First-principles data

PBE gives a (0 1 0) slab of La3LuO6 (space group Cm) (film 5.8 angstroms in thickness) (remark: doubtful: the cell's symmetry or starting geometry may have kept it from a lower structure) a calculated lowest direct band-gap energy E_dir of 2.556 eV.

HSE06@PBE gives a (1 1 0) slab of ordered PbSe0.5Te0.5 (space group P4mm) (film 6.3 angstroms in thickness) a calculated lowest direct band-gap energy E_dir of 1.478 eV. Experiment gives bulk PbSe0.5Te0.5 (alloy, Fm-3m) a band gap of 0.3 eV (300 K, optical gap).

rVV10 gives a sheet of InGaS2 (space group P63mc) (4 layers) a calculated lowest direct band-gap energy E_dir of 0.635 eV.

PBE+D3(BJ) predicts that the (100) surface of Ag2IBr (space group P4/nmm) (4.3 Å film) has a calculated lowest direct band-gap energy E_dir of 2.045 eV.

HSEsol gives the (11-20) surface of Al3PAs2 (space group P3m1) (9.9 Å film) a calculated lowest direct band-gap energy E_dir of 1.726 eV.

r2SCAN+rVV10 predicts that a (1 1 0) slab of anatase titanium dioxide (space group I41/amd) (film 6.7 angstroms in thickness) has a calculated lowest direct band-gap energy E_dir of 2.602 eV. When bulk TiO2 (anatase, I41/amd) is measured, the smallest direct gap is 3.5 eV.

HSE03 predicts that GeBi2Se2Te2 (space group R3m) has a calculated lowest direct band-gap energy E_dir of 0.481 eV.

HSE03 predicts that ordered In0.5Ga0.5Se (space group Cm) has a calculated lowest direct band-gap energy E_dir of 1.085 eV.

RPBE predicts that a (0 1 0) slab of ordered Mg0.5Zn0.5O (space group C2/m) (film 7.5 angstroms in thickness) has a calculated lowest direct band-gap energy E_dir of 1.102 eV. Experiment gives Mg0.5Zn0.5O (alloy, P63mc) a band gap of 4.5 eV (film).

MS2 predicts that a (0 1 0) slab of In3P2As (space group Imm2) (film 19.2 angstroms in thickness) has a calculated lowest direct band-gap energy E_dir of 0.870 eV.

LDA gives the (110) surface of zinc-blende AlP (space group F-43m) (11.7 Å film) a calculated lowest direct band-gap energy E_dir of 1.645 eV. As measured, bulk AlP (zincblende, F-43m) has a smallest direct gap of 3.62 eV (298 K).

HSE06@PBE predicts that a (1 0 0) slab of KMgAs (space group P4/nmm) (film 6.9 angstroms in thickness) has a calculated lowest direct band-gap energy E_dir of 1.336 eV.

HSE06@PBE gives a (3 1 1) slab of calcium chloride (space group Fm-3m) (film 10.0 angstroms in thickness) a calculated lowest direct band-gap energy E_dir of 6.646 eV. Measurements on bulk CaCl2 (Pnnm) find a band gap of 10.5 eV (single crystal, XPS and quantum yield).

HSE06 predicts that a (10-10)-oriented slab of aluminum arsenide (~14 Å thick, outermost As replaced by Sb) has a calculated lowest direct band-gap energy E_dir of 1.396 eV.

PBE0@PBE gives the (110) surface of SiSe2 (space group I-42d) (12.1 Å film) a calculated lowest direct band-gap energy E_dir of 3.708 eV.

HSE06@PBE gives zinc-blende cadmium selenide (space group F-43m) a calculated lowest direct band-gap energy E_dir of 1.315 eV. As measured, it has a band gap of 1.7 eV (sphalerite, 300 K, direct).